CaLaRu$_2$O$_6$ (Fm$\bar{3}$m) by revPBE -> energy of formation -1.69 eV per atom
Ga$_2$Al$_5$P$_2$As$_5$ (R3m) by PET-MAD-S 1.6 (machine-learned potential) -> elastic Debye temperature 391.0 K
bismuth antimonate (P$\bar{4}$m2), pressurized to 5 GPa by PET-OMAD-S (machine-learned potential) -> volume 12.2 Å³ per atom [experiment: BiSbO4 (C2/c) at ambient pressure: volume 12.86 Å³/atom (293 K, diffraction)]
baddeleyite-type TaNO, +0.8% isotropic strain within the (010) plane by HSE06@PBE -> calculated smallest direct gap 3.615 eV [experiment: unstrained TaNO (P21/c): smallest direct gap 2.67 eV (powder, optical)]
HfSi3C2Ge2 (P3m1) by PET-OMat-S (machine-learned potential) (remark: without LO-TO splitting) -> top optical phonon 708 cm⁻¹
ordered Hf$_{0.25}$Zr$_{0.75}$S$_2$ (P1) by GFN1-xTB (tight binding) -> hole mass (harmonic mean over directions) 0.708 m_e
lutetium tantalate (P2$_1$) by MACE-MPA-0 (machine-learned potential) -> bulk modulus 191 GPa
HgZnGa$_4$S$_8$ (C2), pressurized to 6 GPa by GGA-PBE -> volume 19.9 Å³ per atom
CdSnSeTe (P3m1) by PET-OMAD-S (machine-learned potential) -> elastic constant C44 12.22 GPa, Poisson's ratio (Hill average) 0.402
NaSr$_2$O$_6$Br (Fm$\bar{3}$m), using the NaSr$_2$O$_6$I cell parameters by GGA-PBEsol -> mean electron mass 0.46 electron masses
LaYAl$_4$ (F$\bar{4}$3m) by rev-vdW-DF2 -> volume 21.5 Å³ per atom
zinc metastannate (R32), -2.4% isotropic strain within the (0001) plane by GGA-PBE -> hole mass (harmonic mean over directions) 1.564 m_e, energy relative to the unstrained cell 13.94 meV/atom, mean in-plane stress, positive in tension -7.745 GPa
BaPbTi$_2$O$_6$ (Amm2) by GGA-PBEsol -> volume 12.5 Å³ per atom
CrBiO$_4$ (Cmcm) by GGA-PBEsol (remark: doubtful: it includes the strain energy of another functional's geometry) -> energy of formation -1.52 eV per atom
GaHfN$_2$F (P$\bar{6}$m2) by r2SCAN+rVV10 -> mean electron mass 0.24 electron masses
Mo3CrN4 (C2/m) by r²SCAN -> density of states within about 0.4 eV of the Fermi level 0.408 states/eV per atom, largest spin moment on one atom 2.017 μB